Q: What does PET-MAD-S 1.6 (machine-learned potential) give for Al$_{2}$Ga$_{3}$P$_{2}$Sb$_{3}$ (R3m, no. 160)?
A: The formation energy is -0.31 eV per atom.

Task: estimate the HSE06 hybrid DFT result for barium magnesium telluride (Ba$_{4}$MgTe$_{5}$) (R-3m, no. 166).
Answer: elastic constant C13 24.51 GPa, elastic constant C33 52.70 GPa, elastic constant C44 22.99 GPa, Poisson's ratio (Hill average) 0.304, longitudinal speed of sound in a polycrystal 3.227 km/s and transverse speed of sound in a polycrystal 1.712 km/s

Q: What does PET-OMAD-S (machine-learned potential) give for RuAl (P4/mmm)?
A: The volume is 13.2 Å³ per atom.
Measurements on RuAl (Pm-3m) find a volume of 13.39 Å³/atom (diffraction).

Q: What does DFT (PBEsol) give for the Mg-Mn-Ru-Al compound Mg$_{4}$MnRu$_{3}$Al$_{4}$ (Immm, no. 71)?
A: The density of states within about 0.4 eV of the Fermi level is 0.580 states/eV per atom, the spin polarisation near the Fermi level is -24.46 %, the largest spin moment on one atom is 2.827 μB and the energy of mixing from MgRuAl and MgMnAl in the Pmmm structure is -5.097 meV/atom.

Task: estimate the CAM-B3LYP result for As$_{2}$Ge$_{2}$Te$_{5}$ (P-3m1, no. 164) (-1.5% [11-20] uniaxial strain).
Answer: computed band gap 2.32 eV

Task: estimate the PET-OMat-S (machine-learned potential) result for the Cs-Ba-Sr-Bi compound Cs$_{4}$BaSr$_{3}$Bi$_{4}$ (I-42m, no. 121) (-0.8% biaxial strain parallel to (001)).
Answer: lowest optical phonon at the zone centre (negative if imaginary) 25.60 cm⁻¹

Q: What does r2SCAN meta-GGA give for Y2PBi (P4/nmm)?
A: The density of states within about 0.2 eV of the Fermi level is 0.177 states/eV per atom.

Q: What does TM give for titanium tantalum carbide (Ti$_{3}$TaC) (Pm-3m, no. 221)?
A: The density of states within about 0.2 eV of the Fermi level is 0.994 states/eV per atom.

Q: What does r2SCAN+rVV10 give for the Zn-In-Ga compound Zn$_{2}$InGa (P4/mmm, no. 123)?
A: The volume is 17.8 Å³ per atom.

Q: What does HSE06 hybrid DFT give for Rb3YCl6 (R-3) (remark: without LO-TO splitting)?
A: The highest zone-center phonon frequency is 261 cm⁻¹.

Q: What does DFT (PBEsol) give for the Mn-Mo-Al compound MnMo$_{2}$Al$_{3}$ (Cmmm, no. 65) (remark: not the ground state)?
A: The bulk modulus is 166 GPa.

Task: estimate the DSH result for pyrite FeS$_{2}$ (pressurized to 10 GPa).
Answer: computed band gap 2.31 eV

Q: What does OFR2 give for AlNbO$_{6}$PbSr (F-43m, no. 216)?
A: The formation energy is -2.70 eV per atom.

Task: estimate the DFT (PBEsol) result for H$_{6}$Na$_{2}$O$_{6}$Pt (P-3, no. 147).
Answer: computed band gap 2.63 eV

Task: estimate the HSE06 hybrid DFT result for Al$_{2}$GeN$_{4}$Zn (Pm, no. 6) (lattice parameters set to ZnAl$_{2}$SnN$_{4}$ values).
Answer: computed smallest direct gap 2.440 eV

Q: What does DFT-LDA give for RbLi2InBr5Cl (P1) (remark: doubtful: it includes the strain energy of another functional's geometry)?
A: The formation energy is -1.61 eV per atom.